Computed values

Calculations on copper(I) tetraiodomercurate(II) (Cu₂HgI₄) (space group P4̄2m, #111) with B3PW91 yield a computed HOMO-LUMO gap of 1.702 eV.
With SevenNet-l3i5 (machine-learned potential), we obtain for a neutral Cs-site vacancy in Cs₂Zn₃S₄ (space group Ibam, #72) (supercell size: 36 atoms, reference: pure elements) a formation energy E_f of 1.9 eV.
With DFT-LDA, we obtain for a (100) slab of CuIn₂PSe₂ (space group I4̄m2, #119) (4.1 Å thick film) an ionization potential of 5.0 eV.
With mBEEF, we obtain for a Zr-on-Ca substitution in Sr₅Ca (space group Pmmn, #59) (1 out of 4) (remark: doubtful: the moment doesn't fit the electron count, so bands are partly filled on this k-mesh) a total magnetic moment per cell of 9.497 Bohr magnetons and a maximum local spin moment of 1.478 Bohr magnetons.
In the lab, Cu3Nb2O8 (P-1) shows an ordered moment of 0.69 μB (triclinic, polar helicoidal magnetic phase, powder, for Cu, 1.6 K). Calculations on Cu₃Nb₂O₈ (space group P1̄, #2) with PBEsol+U (remark: not the ground state; doubtful) yield a maximum local spin moment of 0.680 Bohr magnetons.
With HSE06 hybrid DFT, we obtain for W₅Mo₃ (space group P4/mmm, #123) a computed band gap Eg of 0.0 eV.
Calculations on Zr₂TaGe₂ (space group P4/mbm, #127) with r2SCAN meta-GGA yield a density of states N(E) averaged over approximately EF ± 0.2 eV of 0.387 states/eV per atom.
Calculations on a (010) slab of Al₄PAsSb₂ (space group Cm, #8) (8.3 Å thick film) with DFT (PBEsol) yield an electron affinity χ of 4.3 eV.
With rMS-RPBEl, we obtain for V₆Au (space group R3̄, #148) a density of states N(E) averaged over approximately EF ± 0.2 eV of 0.944 states/eV per atom.
Calculations on MgZrRhNi (space group F4̄3m, #216) with optB88-vdW yield a density of states N(E) averaged over approximately EF ± 0.4 eV of 0.676 states/eV per atom.
With OFR2, we obtain for Fe3Pd4Ni2 (space group C2/m) a net magnetic moment μ of 1.3 μB per atom.
Calculations on Mo₃WOs₂Te₈ (space group P1, #1) with CAM-B3LYP yield a computed band gap Eg of 3.1 eV.
With optPBE-vdW, we obtain for a (001) slab of TlFeBr₃ (space group Pnma, #62) (7.5 Å thick film) an electron affinity χ of 4.5 eV.
With r2SCAN meta-GGA, we obtain for a 2D sheet of PtTeSe₄ an ionization potential of 5.2 eV.
Calculations on a thin (100)-oriented layer of Ba₂As (thickness ~10 Å, Sr replacing the outermost Ba atoms) with HISS+SOC yield a WF of 2.0 eV.
With WC, we obtain for a (112̄0) slab of LiBaP (space group P6̄m2, #187) (8.7 Å thick film) an ionization potential of 2.1 eV.
Calculations on a (100) slab of perovskite YGaO₃ (5.5 Å thick film) with DFT (PBEsol) yield an electron affinity χ of 3.1 eV.
Calculations on In₂SnGeGa₂Te₆ (space group Amm2, #38) with DFT-LDA yield a density of states N(E) averaged over approximately EF ± 0.4 eV of 0.427 states/eV per atom.
Calculations on a Pt-on-Rh substitution in LaRh₂Zn₃ (space group P6/mmm, #191) (1 out of 12) with vdW-DF2 yield a density of states N(E) averaged over approximately EF ± 0.4 eV of 0.494 states/eV per atom.
With r2SCAN meta-GGA, we obtain for a neutral Ta-site vacancy in Ta₂CSi (space group P6₃/mmc, #194) (cell size N_atoms = 32) a density of states N(E) averaged over approximately EF ± 0.4 eV of 0.363 states/eV per atom.
Calculations on a neutral Cs-site vacancy (18-fold site) in Cs₃Li₃As₂ (space group R3̄m, #166) (cell size N_atoms = 32) with PBEsol+D3(BJ) (remark: doubtful) yield a total magnetic moment per cell of 0.114 Bohr magnetons and a maximum local spin moment of 0.005 Bohr magnetons.
With HSE06 hybrid DFT, we obtain for Ac₂SeSH₂ (space group C2/m, #12) a computed band gap Eg of 3.3 eV.
With HSE06 hybrid DFT, we obtain for a Nb-on-Mo substitution in molybdenum diphosphide (MoP₂) (space group Cmc2₁, #36) (1 out of 12) a density of states N(E) averaged over approximately EF ± 0.4 eV of 0.134 states/eV per atom.
Calculations on neutral antisite Se on the Sn sublattice (3-fold site) in Sn₂Ge₂SeTe₃ (space group R3m, #160) (supercell size: 32 atoms, reference: pure elements) with MACE-MPA-0 (machine-learned potential) yield a formation energy E_f of 1.2 eV.
With DFT (PBEsol), we obtain for Ca₃IrIn₃Ge₂ (space group P6̄2m, #189) a density of states N(E) averaged over approximately EF ± 0.2 eV of 0.620 states/eV per atom.
With PET-MAD-S 1.6 (machine-learned potential), we obtain for PtAgBi₆ (space group R3̄, #148) (remark: doubtful: it relaxed to a cell whose proportions differ from the given one's by over 8%) a GH of 11.83 GPa, an isotropic Young's modulus in the Voigt–Reuss–Hill (VRH) scheme of 32.91 GPa, a second-order elastic constant C11 of 74.93 GPa, a second-order elastic constant C12 of 59.47 GPa, a second-order elastic constant C13 of 40.94 GPa and a second-order elastic constant C33 of 49.32 GPa.
With r2SCAN meta-GGA, we obtain for a (100) slab of FeCo₂Pt (space group I4̄m2, #119) (3.6 Å thick film) a WF of 4.6 eV.
With r2SCAN meta-GGA, we obtain for the (11-20) surface of Ba2Ag2AsSb (space group P-6m2) (4.7 Å film) a γ_surf of 0.7 J/m2.
Experiment gives BaIrP (P213) a = 6.531 Å. With r2SCAN meta-GGA, we obtain for BaIrP (space group P2₁3, #198) an a of 6.501 Å.
With MACE-MPA-0 (machine-learned potential), we obtain for the (110) surface of Mn2CoZn (space group F-43m) (6.0 Å film) a γ_surf of 1.7 J/m2.
With r2SCAN+D4, we obtain for the (010) surface of BaAg5Ga2 (space group Immm) (3.8 Å film) a density of states N(E) averaged over approximately EF ± 0.2 eV of 0.386 states/eV per atom.
With DFT-LDA, we obtain for a (100) slab of Hf₂PdGe₂ (space group P4/mbm, #127) (9.8 Å thick film) (remark: doubtful: it includes the strain energy of another functional's geometry) a γ_surf of 2.1 J/m2.